α-Ga2O3 [R-3c], +1% biaxial strain in the (0001) plane | PBE | CBM effective mass 0.20 m0; vs measured: Ga2O3 (alpha (corundum, rhombohedral), R-3c): electron mass 0.297 m_e (film, in the basal plane, infrared ellipsometry)